Simulation summary

[PBEsol] ordered Hf0.5Ti0.5O2 [#109] (remark: doubtful: two programs disagree under PBEsol): ε(0) = 226.2; vs observed: Hf0.5Ti0.5O2 (alloy, Pbcn): static permittivity 33 (293 K, dielectric measurement at 1 kHz)
[r2SCAN] CsAcTeSe [#160]: ε(0) = 11.0
[r2SCAN] MgZnCdS3 [#1]: ε(0) = 7.9
[PBEsol] TiO2(B) [C2/m], -0.5% uniaxial strain along [010]: ε(0) = 30.9; vs observed: unstrained TiO2 (phase not stated): static permittivity 100 (typical value)